DFT results

Task: estimate the PET-OMAD-S (machine-learned potential) result for Na2LaSbTe4 [P2/m].
Answer: shear modulus (Hill average) 13.51 GPa, Young's modulus (Hill average) 35.37 GPa, Poisson's ratio (Hill average) 0.309, longitudinal speed of sound in a polycrystal 3.056 km/s, transverse speed of sound in a polycrystal 1.607 km/s and elastic Debye temperature 167.8 K

Task: estimate the SCAN+rVV10 result for NbSnS2Se2 [C2/m].
Answer: density of states within about 0.2 eV of the Fermi level 0.405 states/eV per atom

Q: What does vdW-DF-cx give for the (001) surface of LiYF4 [I41/a] (13.3 Å film)?
A: The ionization potential is 8.7 eV.

Q: What does SevenNet-0 (machine-learned potential) give for the (110) surface of TaNb2Mo3 [P4/mmm] (6.8 Å film)?
A: The surface energy is 2.7 J/m².

Task: estimate the HSE06 result for Sn on the Bi site (Sn_Bi) in anti-ThCr2Si2-type La2BiO2 (1 in every 5 substituted).
Answer: substitution energy 0.7 eV

Q: What does rVV10 give for a sheet of SnPtS2Se2 [Cm] (4 layers)?
A: The cleavage energy is 0.5 J/m².

Task: estimate the r2SCAN+D3(BJ) result for a sheet of In2S3 [Pbam] (2 layers).
Answer: calculated band gap 2.1 eV
When bulk In2S3 (I41/amd) is measured, the band gap is 2.1 eV.

Task: estimate the PET-MAD-S 1.6 (machine-learned potential) result for Ga on the B site (Ga_B) in w-BN (1 in every 36 substituted).
Answer: substitution energy 4.2 eV

Task: estimate the PBEsol result for a neutral Al-on-La antisite (Al_La) (next to 2 Al, 6 Ga and 4 La) in La3Ga3Al [P-1] (28-atom supercell, elemental reference states).
Answer: defect formation energy 1.4 eV

Task: estimate the optB88-vdW result for Mn on the Cr site (Mn_Cr) (site 2 of 4) in Ta3WCr8 [P3m1] (1 in every 24 substituted).
Answer: density of states within about 0.4 eV of the Fermi level 1.154 states/eV per atom

Q: What does r2SCAN give for the (110) TaFe4Al3 surface [P4/mmm] (6.2 Å slab)?
A: The work function is 4.7 eV.

Q: What does PBEsol give for the (001) Hf2Nb2C3 surface [C2/m] (5.3 Å slab)?
A: The work function is 3.7 eV.

Q: What does PBEsol+D3 give for the (110) NaAlSe2 surface [I-42d] (7.0 Å slab) (remark: doubtful: it includes the strain energy of another functional's geometry)?
A: The surface energy is 0.7 J/m².

Q: What does r2SCAN give for the (100) Na2LiPSe4 surface [I-4] (3.6 Å slab)?
A: The surface energy is 0.3 J/m².

Q: What does MACE-MPA-0 (machine-learned potential) give for TaNiGe [Pnma]?
A: The volume is 14 Å³ per atom.

Q: What does PBEsol give for Ru2FeAl [P4/mmm]?
A: The density of states within about 0.4 eV of the Fermi level is 0.710 states/eV per atom, the spin polarisation near the Fermi level is -1.19 % and the largest spin moment on one atom is 2.514 μB.

Task: estimate the LDA result for BaCu2GeSe4 [P3121].
Answer: calculated widest gap near the Fermi level 0.392 eV and calculated gap between filled and empty levels 0.392 eV
In the lab, BaCu2GeSe4 (P3121) shows a band gap of 1.88 eV (powder).

Task: estimate the r2SCAN result for a neutral As-on-P antisite (As_P) in In2AlPAs2 [I-4m2] (30-atom supercell, elemental reference states).
Answer: defect formation energy 0.0 eV

Q: What does optB86b-vdW give for Ag2CdSiS4 [Pmn21]?
A: The calculated widest gap near the Fermi level is 1.025 eV and the calculated gap between filled and empty levels is 1.025 eV.
Experiment gives it a band gap of 2.56 eV (powder, diffuse reflectance).

Q: What does r2SCAN give for P substituting for Te in rock-salt GaTe [Fm-3m] (1 in 16)?
A: The density of states within about 0.4 eV of the Fermi level is 0.362 states/eV per atom.

Q: What does PBEsol give for Cd on the Ca site (Cd_Ca) in SrCa3Rh [R-3m] (1 in every 21 substituted)?
A: The substitution energy is 0.2 eV.

Q: What does HSE06 give for a sheet of Pt3SeS5?
A: The calculated widest gap near the Fermi level is 2.525 eV and the calculated gap between filled and empty levels is 2.525 eV.

Task: estimate the PBEsol result for the (110) surface of Rh5Ni [P4/mmm] (3.8 Å film).
Answer: surface energy 2.8 J/m²

Q: What does r2SCAN give for the neutral Ge self-interstitial (Ge_i) in ordered Sn0.1875Ge0.4375Si0.375 [R3m] (48-atom supercell, elemental reference states) (remark: doubtful)?
A: The defect formation energy is 3.2 eV.

Task: estimate the r2SCAN result for the (001) surface of PtPd2Cu [Cmcm] (7.6 Å film).
Answer: surface energy 1.8 J/m²

Task: estimate the MACE-MPA-0 (machine-learned potential) result for Co2PtAl3 [P4/mmm] (remark: doubtful: it relaxed to a cell whose proportions differ from the given one's by over 8%; without LO-TO splitting).
Answer: top optical phonon 348 cm⁻¹

Task: estimate the HSE06 result for a neutral As vacancy defect (Vac_As) (5-fold site) in CsMgInAs2 [C2/m] (30-atom supercell, elemental reference states) (remark: doubtful: it includes the strain energy of another functional's geometry).
Answer: defect formation energy 2.9 eV

Task: estimate the MACE-MPA-0 (machine-learned potential) result for a neutral P vacancy in Nb4GaC2P [P-6m2] (32-atom cell, from the pure elements).
Answer: defect formation energy 2.4 eV

Task: estimate the PBEsol result for a neutral La-on-Pd antisite (La_Pd) (site 2 of 3) in La2Pd4Zn3In [P-4m2] (30-atom host supercell).
Answer: density of states within about 0.4 eV of the Fermi level 0.626 states/eV per atom

Task: estimate the r2SCAN result for CrCo5 [Cm] (remark: doubtful).
Answer: net moment 0.9 μB per atom

Q: What does SevenNet-0 (machine-learned potential) give for Ca5N2S2 [C2/m]?
A: The volume is 21 Å³ per atom.

Task: estimate the r2SCAN+SOC result for HfZr2TaS8 [C2/m].
Answer: density of states within about 0.4 eV of the Fermi level 0.287 states/eV per atom